formula, symmetry, system, functional, remark, result, experiment
HgBa2O2Cl2, C2/m, -, GGA-PBEsol, -, lowest zone-centre optic mode frequency (negative when imaginary) 70.52 cm⁻¹; average high-frequency dielectric constant 3.706; isotropically averaged refractive index n(λ → ∞) 1.925, -
Cu2ZnSnS4, I-42m, +1.5% uniaxial strain along [100], r2SCAN meta-GGA, -, volume per atom 19.9 Å3/atom, "unstrained Cu2ZnSnS4 (I-4): volume 20.02 Å³/atom (293 K, diffraction)"
AlSc3AsS3, Immm, -, GGA-PBEsol, -, density of states within about 0.4 eV of the Fermi energy 0.427 states/eV per atom; G_Hill 50.75 GPa; Hill Young's modulus E_H 128.7 GPa; highest Γ-point phonon frequency of the simulation cell 336.9 cm⁻¹; mixing energy relative to Sc4AsS3 and Al4AsS3 in the I4/mmm structure 40.32 meV atom⁻¹; Poisson's ratio from the Hill-averaged bulk and shear moduli 0.268, -
Rh2BaSb, R-3m, -, r2SCAN meta-GGA, -, formation energy per atom -0.62 eV per atom, -
Al2InN3, P3m1, -, GGA-PBEsol, doubtful, average high-frequency dielectric constant 5.690; isotropically averaged refractive index n(λ → ∞) 2.385, -
TaW2VP4, P-6m2, -, r2SCAN meta-GGA, -, formation energy per atom -0.70 eV per atom, -
InCoSc2, P4/mmm, -0.5% biaxial strain in the (100) plane, HISS, -, density of states within about 0.2 eV of the Fermi energy 0.329 states/eV per atom; spin polarization near E_F 5.84 %; maximum site-projected spin moment 1.845 μ_B; total energy per atom referenced to zero strain 0.197 meV atom⁻¹; ⟨σ_∥⟩ (tension positive) -0.499 GPa, -
D019 Ir3Mo, -, +0.75% biaxial strain in the (0001) plane, PET-OMat-S (machine-learned potential), -, total energy per atom referenced to zero strain 2.670 meV atom⁻¹; ⟨σ_∥⟩ (tension positive) 3.937 GPa, -
InAgAu2, C2/m, -, r2SCAN+rVV10, -, calculated energy band gap 0.00 eV, -
Sn3NiLa2, Pmm2, on the lattice of La2NiGe3, r2SCAN meta-GGA, -, density of states within about 0.2 eV of the Fermi energy 0.469 states/eV per atom; ħω_p (directional average) 2.406 eV; direction-averaged resistivity scaling figure of merit (ρ_0λ) 38.16 10⁻¹⁶ Ω m², -
NaF3, R-3m, -, DD-r2SCANH, -, calculated direct band gap 6.796 eV, -
aluminum(III) oxide (Al2O3), R-3, -, sX-LDA, -, calculated energy band gap 7.61 eV, "Al2O3 (α, R-3c): band gap 8.8 eV (direct)"
Al2PdPtZr2, P-6m2, -, PET-OMAD-S (machine-learned potential), without LO-TO splitting, highest Γ-point phonon frequency 325 cm⁻¹, -
Mg2W3O8, P63mc, -, vdW-DF-cx, doubtful: it includes the strain energy of another functional's geometry, formation energy per atom -2.33 eV per atom, -
Al2Zn3, I4/mmm, -, DFT-LDA, -, volume per atom 14.1 Å3/atom, -
AuAgY2Te, P-6m2, -, MACE-MPA-0 (machine-learned potential), -, formation energy per atom -0.84 eV per atom, -